AlAg2BSe4 [I-4], (1 0 0) facet, film 5.8 angstroms in thickness / HSE06 / E_vac − E_CBM 4.18 eV
ZnRhSr2 [R3m], (11-20) facet, film 6.5 angstroms in thickness / HSE12s (remark: doubtful) / mean density of states in a window of roughly ±0.2 eV centred on EF 0.575 states/eV per atom
Ni4Co2Zr [I4/mmm] / PBEsol+DMFT / calculated energy band gap 0.00 eV
CrAgSrTe3 [P21/m] / r²SCAN+rVV10 / maximum local spin moment 3.387 Bohr magnetons
InBr3 [C2/m] / PBEsol+D3 / average volume per atom 29.8 Å3/atom [lab value: volume = 30.33 Å³/atom (diffraction)]
Zn5AuSr2 [P21/m], Li substitutional on Au, 1 out of 4 / r2SCAN / substitution energy E_sub 1.57 eV
TaN [I41md], (110) surface, 17.4 Å film / MS0 / valence band maximum below the vacuum level 3.08 eV
Bi4In8SeS3 [C222] / BEEF-vdW / mean density of states in a window of roughly ±0.4 eV centred on EF 0.327 states/eV per atom